Ni3S2 [R32]
functional: revPBE+D3
remark: D3 may have made this false
heat of formation: -0.4 eV/atom
experiment: formation enthalpy = -51.6 kcal/mol, or -0.448 eV/atom (298 K)

BaGa2Si2O8 [C2/c]
functional: PBEsol
static dielectric constant ε0: 9
experiment: BaGa2Si2O8 (phase not stated): static permittivity = 7.6 (ceramic, microwave frequency)

L12 FeNi3
functional: r2SCAN
elastic constant C33: 296 GPa
elastic constant C44: 146 GPa
elastic constant C66: 146 GPa
experiment: C44 = 124 GPa (298 K)

BiTeCl [P63mc], cell and ions relaxed in r2SCAN+rVV10
functional: an optimally tuned hybrid with spin-orbit coupling
theoretical VBM–CBM gap: 0.9 eV
experiment: band gap = 0.77 eV (an absorption edge that doping may raise slightly, at 5 K, by infrared transmission, on thin flakes)

Cs2HgSn3S8 [P212121]
functional: revPBE+D3
theoretical VBM–CBM gap: 1.6 eV
experiment: band gap = 2.72 eV (orthorhombic)

Os2Si3 [Pbcn]
functional: HSE06+D3
theoretical VBM–CBM gap: 1.5 eV
experiment: band gap = 2.3 eV (direct, approximate)

zinc-blende InAs [F-43m]
functional: AM05
longitudinal velocity of sound: 4.02 km s⁻¹
shear wave velocity: 2.22 km s⁻¹
Debye temperature: 239 K
experiment: longitudinal speed of sound = 4.35 km/s, transverse speed of sound = 2.35 km/s, Debye temperature = 262 K

rutile GeO2 [P42/mnm]
functional: PBE0
volume per atom: 9 Å³ per atom
experiment: volume = 9.22 Å³/atom (diffraction)

LiBaB9O15 [R-3c]
functional: vdW-DF3-opt2
volume per atom: 11 Å³ per atom
experiment: volume = 11.43 Å³/atom (diffraction)

Ba(N3)2 [P21/m]
functional: revPBE+D3
length of lattice vector a: 5.521 Å
b-axis length: 4.395 Å
length of lattice vector c: 9.809 Å
lattice parameter β: 99.54 degrees
experiment: a = 5.448, b = 4.399, c = 9.613 Å (single crystal, single-crystal X-ray diffraction, on the paper's own axes)

Heusler Pd2TiSn [Fm-3m]
functional: r2SCAN
volume per atom: 17 Å³ per atom

Cr2SiO4 [Fddd]
functional: SCAN
length of lattice vector a: 5.684 Å
b-axis length: 9.646 Å
length of lattice vector c: 11.079 Å
experiment: a = 5.7, b = 9.585, c = 11.165 Å (diffraction, on the paper's own axes)